Crystal, Symmetry, System, measured, Functional, Remark, Result
S₂Sb₂Se, #166, -, -, PET-OMat-S+D3(BJ) (machine-learned potential), -, lowest Γ-point phonon frequency excluding acoustic modes (imaginary reported as negative) 55.59 cm^-1
Pt₃W₂, #139, -, -, OFR2, -, E_form -0.24 eV per atom
Ge₂LaMnPd, #119, pressure: 20 GPa, -, MACE-MPA-0 (machine-learned potential), -, average volume per atom 16.8 Å³ per atom
CrB-type BNb, #63, +3% (010) biaxial strain, -, GGA-PBEsol, without LO-TO splitting, top zone-centre optical mode 547 cm^-1
TaW2ReP4, C2, -, -, HSE, -, DOS near EF (about ±0.2 eV) 0.321 states/eV per atom
Mg₂OS₃Zr, #8, -, -, GGA-PBEsol, doubtful, electron effective mass m* 1.57 m₀
Ga2AlP2Sb, I-4m2, -, -, GW (G0W0@r2SCAN), -, calculated band gap Eg 1.43 eV
Li2CdSiSeS2Te, P1, -, -, GGA-PBEsol, -, total (electronic + ionic) dielectric constant 8.9
InGaSSe, Cm, -0.75% biaxial strain in the (001) plane, -, MN15, -, calculated direct band gap 3.705 eV
Mg3Cd3Se5Te, P3m1, -, -, PBEsol+SOC, doubtful: it includes the strain energy of another functional's geometry, E_form -0.84 eV per atom
ThO2, Fm-3m, at 9 GPa, "ThO2 (fluorite (cubic), Fm-3m) at ambient pressure: band gap = 5.4 eV (single crystal, spectroscopic ellipsometry)", HSE, -, calculated direct band gap 6.306 eV
AlCaCoSi₂, #119, -, -, MACE-MPA-0 (machine-learned potential), -, E_form -0.48 eV per atom